Computed values

| compound | symmetry | system | functional | remark | result | experiment |
|---|---|---|---|---|---|---|
| 2H-silicon carbide | P6₃mc | wurtzite-type initial configuration | optB86b-vdW | doubtful: it includes the strain energy of another functional's geometry | E − E(R3m) -775.7 meV/atom | - |
| WSSe | - | atomically thin sheet, strained +1% along both in-plane axes | GGA-PBEsol | - | E(ε) − E(0) 2.880 meV/atom; avg. in-plane σ_2D (tension > 0) 1.601 N/m | - |
| WGeO₄ | Cmmm | - | AM05 | - | lowest zone-centre optic mode frequency (negative when imaginary) 89.74 cm-1 | - |
| WMoN₂ | Pmm2 | biaxially strained by -1% in the (100) plane | r²SCAN | - | atomic volume 10.0 Å3/atom | - |
| Mo₄SeTe₇ | P3m1 | [11̄00] axis strained uniaxially by +1% | GGA-PBEsol | - | electron band mass 0.79 m₀ | - |
| rhombohedral lithium niobate | R3c | biaxially strained by -1.5% in the (101̄0) plane | GW (G0W0 from PBE) | - | theoretical direct band gap 4.982 eV | unstrained LiNbO3 (R3c): smallest direct gap = 4.12 eV (optical absorption) |
| chalcopyrite copper aluminum disulfide | - | uniaxial ε_[100] = +2%, ε_⊥ = 0 | GGA-PBE | - | average nearest-neighbor distance 2.305 Å; shortest S–X distance (X in the first shell) 2.292 Å; distance from S to its farthest first-shell neighbor 2.344 Å | - |
| Mg₄SeTe₃ | Pmm2 | - | r²SCAN+D3(BJ) | - | bulk modulus B 42 GPa | - |
| LiAg₂ | P3̄m1 | - | PET-OMAD-S (machine-learned potential) | - | C44 23.18 GPa; ν (Hill average) 0.309; speed of sound (longitudinal, polycrystalline) 3.750 km/s; shear sound speed (polycrystalline) 1.970 km/s; Debye temperature from elastic constants 260.2 K | - |
| Sn₃SiO₈ | R3̄ | biaxially strained by +1% in the (0001) plane | LAK | - | theoretical direct band gap 2.156 eV | - |
| AsTe | Fm-3m | +0.5% biaxial strain in the (001) plane | SevenNet-l3i5 (machine-learned potential) | - | E(ε) − E(0) 0.665 meV/atom; average in-plane normal stress (+ tensile, − compressive) 0.815 GPa | - |
| gray selenium (Se) | - | - | GGA-PBE | doubtful: it relaxed to a cell whose proportions differ from the given one's by over 8% | theoretical band gap 1.11 eV | band gap = 1.74 eV (hexagonal, 300 K) |